Crystal & Space group & Case & Theory & Remark & Result & experiment \\
\hline
orthorhombic ordered In$_{0.5}$Al$_{0.5}$P$_{0.5}$As$_{0.5}$ & #31 & - & TPSS & - & theoretical energy band gap 1.1 eV & - \\
Mo2Se3Te & P3m1 & -2% biaxial strain in the (0001) plane & PET-OMAD-S+D3(BJ) (machine-learned potential) & without LO-TO splitting & highest-frequency Γ mode without LO–TO splitting 357 cm⁻¹ & - \\
In$_{2}$Te$_{3}$ & - & sheet, at the lattice parameters of Sb$_{2}$Te$_{3}$ & MACE-MPA-0 (machine-learned potential) & without LO-TO splitting & highest-frequency Γ mode without LO–TO splitting 127 cm⁻¹ & - \\
trigonal ordered Mo$_{0.5}$W$_{0.5}$S$_{0.5}$Se$_{1.5}$ & #156 & - & rev-vdW-DF2 & - & cell volume per atom 20 Å³/atom & - \\
tetragonal ordered Ba$_{0.5}$Sr$_{0.5}$Cl$_{2}$ & #123 & - & DFT (LDA) & - & formation energy per atom -3.0 eV atom⁻¹ & - \\
hexagonal ordered Ta$_{0.5}$Nb$_{0.5}$C & #174 & under biaxial strain of -2.4% in the (0001) plane, other dimensions fixed & DFT-PBEsol & - & average nearest-neighbor distance ⟨d$_{NN}$⟩ 2.132 angstrom; smallest first-neighbour distance of niobium 2.130 angstrom; d$_{max}$ from Nb to its first coordination shell 2.150 angstrom & - \\
In2Ga2Se3Te & - & sheet, +1.5% biaxial strain in its plane & DFT-r2SCAN & doubtful & ionization potential 5.7 eV & - \\
aphthitalite (K$_{1.5}$Na$_{0.5}$SO$_{4}$) & - & biaxial ε$_{∥}$ = -1.2%, (10$\bar{1}$0) plane & DFT-PBEsol & without LO-TO splitting & highest-frequency Γ mode without LO–TO splitting 1165 cm⁻¹ & - \\
orthorhombic ordered Sn$_{0.5}$Ge$_{0.5}$ & #44 & biaxial ε$_{∥}$ = +1%, (001) plane & DFT-PBE & - & D(E) averaged from about 0.2 eV below to about 0.2 eV above E$_{F}$ 0.061 states/eV per atom; elastic strain energy 1.294 meV atom⁻¹; mean biaxial stress (tension positive) 0.755 GPa & - \\
triclinic CaGe$_{2}$O$_{5}$ & - & - & DFT-PBE & - & cell volume per atom 12 Å³/atom & volume 11.35 Å³/atom (diffraction) \\
4H hexagonal Ag & - & applied [0001]–[11$\bar{2}$0] shear of +3% & PBE+D3(BJ) & - & Fermi velocity averaged over the Fermi surface 13.27 10⁵ m/s & - \\
Sc4Mn7Al & P-3m1 & -3% uniaxial strain along [11-20] & DFT-r2SCAN & - & average lateral strain 1.108 % & - \\
W3MoO12 & Amm2 & +1.2% uniaxial strain along [010] & DFT-r2SCAN & - & cell volume per atom 14 Å³/atom & - \\
ordered SnS$_{0.5}$Se$_{1.5}$ & - & sheet & RPBE & - & electron affinity χ 5.2 eV & - \\
Pt3Cd3Ge2 & Pmm2 & - & DFT-PBE & doubtful: it includes the strain energy of another functional's geometry & formation energy per atom -0.1 eV atom⁻¹ & - \\
tetragonal Sr$_{2}$AlTaO$_{6}$ & #123 & biaxial ε$_{∥}$ = +1%, (001) plane & DFT-PBEsol & - & theoretical E$_{g}$^dir 1.600 eV & - \\
SrZrPd4Al4 & P4mm & - & DFT-PBE & - & D(E) averaged from about 0.2 eV below to about 0.2 eV above E$_{F}$ 0.630 states/eV per atom & - \\
cubic CdF$_{2}$ & - & under 1.5 GPa pressure & HSE06@PBE & - & theoretical energy band gap 5.1 eV & CdF2 (cubic fluorite, Fm-3m) at ambient pressure: band gap 8.0 eV \\
rhombohedral BiFeO$_{3}$ & - & +1% [0001] uniaxial strain & PBE+U & - & largest single-site spin moment (m$_{max}$) 4.127 μ_B & unstrained BiFeO3 (rhombohedrally distorted perovskite, R3c): ordered moment 4.11 μB (single crystal, for Fe) \\
rutile HfO2 & P42/mnm & - & WC & - & cell volume per atom 13 Å³/atom & HfO2 (P21/c): volume 11.53 Å³/atom (diffraction) \\
tetragonal CsLu$_{2}$CAs & #99 & - & DFT-PBE & - & theoretical energy band gap 0.6 eV & - \\
Rb2GeS3 & C2/m & - & DFT-r2SCAN & - & theoretical E$_{g}$^dir 2.691 eV & - \\
rhombohedral ordered Sc$_{0.5}$In$_{0.5}$N & #166 & - & DFT-PBEsol & - & length of lattice vector a 3.248 angstrom; lattice constant c 15.55 angstrom; density ρ 6.582 g/cm3; average nearest-neighbor distance ⟨d$_{NN}$⟩ 2.261 angstrom & - \\
InBN2 & Pmmn & - & DFT (LDA) & - & theoretical energy band gap 0.6 eV & - \\
ScBN2 & P-3m1 & - & rev-vdW-DF2 & - & density ρ 3.514 g/cm3; average nearest-neighbor distance ⟨d$_{NN}$⟩ 1.839 angstrom; length of lattice vector a 2.931 angstrom; lattice constant c 10.64 angstrom; average distance from the Sc site to its 3 nearest neighbors 1.922 angstrom & - \\
orthorhombic ScSbSe$_{3}$ & #71 & - & MACE-MPA-0 (machine-learned potential) & doubtful: it relaxed to a cell whose proportions differ from the given one's by over 8% & cell volume per atom 27 Å³/atom & - \\
trigonal ScCuS$_{2}$ & #156 & -2.4% [0001] uniaxial strain & DFT-PBEsol & without LO-TO splitting & highest-frequency Γ mode without LO–TO splitting 379 cm⁻¹ & - \\
trigonal S & #154 & - & PBE+D3(BJ) & without LO-TO splitting & highest-frequency Γ mode without LO–TO splitting 460 cm⁻¹ & S (Fddd): highest zone-centre phonon 477 cm⁻¹ (the highest of the modes with A_g symmetry, below 20 K, by vibrational spectroscopy) \\
Ga2AlP3 & P3m1 & - & GFN1-xTB (tight binding) & - & polycrystalline shear modulus in the Voigt-Reuss-Hill approximation 37.64 GPa; isotropic Young's modulus in the Voigt–Reuss–Hill (VRH) scheme 95.59 GPa; C11 126.4 GPa; C12 44.65 GPa; C13 37.26 GPa; C33 131.9 GPa & - \\
rhombohedral Bi$_{3}$SbTe$_{6}$ & #166 & - & r²SCAN+D3(BJ) & doubtful: it includes the strain energy of another functional's geometry & formation energy per atom -0.2 eV atom⁻¹ & - \\
orthorhombic ordered Cs$_{0.5}$Li$_{0.5}$TaO$_{3}$ & #25 & - & DFT-PBE & - & formation energy per atom -2.7 eV atom⁻¹ & - \\
orthorhombic AlCu & #59 & - & PET-MAD-S 1.6 (machine-learned potential) & without LO-TO splitting & highest-frequency Γ mode without LO–TO splitting 337 cm⁻¹ & - \\